Computed values

rSCAN predicts that CsGaSe2 (C2/c) has a hole eff. mass (directional harmonic avg.) of 1.530 m₀.
r2SCAN meta-GGA gives PtLi (Pmmn) a cell volume per atom of 14.2 Å3/atom. In the lab, PtLi (P-6m2) shows a volume of 13.62 Å³/atom (diffraction).
HSE06 hybrid DFT gives chalcopyrite silver gallium telluride (uniaxially strained by +0.5% along [110]) a computed E_g (direct) of 1.182 eV, a hole eff. mass (directional harmonic avg.) of 0.211 m₀, a strain energy per atom of 0.110 meV atom⁻¹ and a uniaxial normal stress (compression negative) of 0.253 GPa. When unstrained AgGaTe2 (chalcopyrite, I-42d) is measured, the band gap is 1.35 eV.
r2SCAN meta-GGA predicts that Ca2ZrTiO6 (P4/mmm) (remark: doubtful) has an average electron effective mass of 0.72 m₀.
SCAN0 gives BaHfSe3 (Amm2) a computed E_g (direct) of 2.299 eV and a median optical excitation energy of 5.126 eV.
AM05 predicts that ScZr4TiGe4 (P4/m) has a heat of formation of -0.86 eV atom⁻¹.
DFT-LDA gives CaLa2Se3 (P-3m1) a computed E_g of 0.00 eV.
DFT-LDA gives ZrPtS4 (P2/m) (+2% biaxial strain in the (100) plane, other dimensions held) an average electron effective mass of 0.45 m₀.
DFT (PBEsol) gives PdCu5P (P4/mmm) a heat of formation of -0.05 eV atom⁻¹.
r2SCAN meta-GGA predicts that Mg4Ge4Te3SSe4 (P1) has a heat of formation of -0.63 eV atom⁻¹.
PBEsol+SOC predicts that Sr2HfPtO6 (C2/m) (under an applied pressure of 10 GPa) has a computed E_g (direct) of 1.842 eV.
DFT (PBEsol) predicts that LiMoPO (Pmma) (biaxial ε_∥ = -2.4%, (100) plane) has a cell volume per atom of 13.6 Å3/atom.
evGW0@r2SCAN gives KHBr2 (I4/mcm) a computed E_g (direct) of 7.288 eV.
r2SCAN+D3(BJ) predicts that HfS2Br2 (C2/m) (biaxial ε_∥ = +1.5%, (001) plane) has a strain energy per atom of 3.236 meV atom⁻¹ and a mean biaxial stress (tension positive) of 1.390 GPa.
HSE06 hybrid DFT predicts that In5Ga3As8 (Pm) has a computed E_g of 0.46 eV.
MACE-MPA-0 (machine-learned potential) predicts that Co4Cu3 (I4/mmm) (-2% uniaxial strain along [100]) has a strain energy per atom of 3.011 meV atom⁻¹ and a uniaxial normal stress (compression negative) of -4.376 GPa.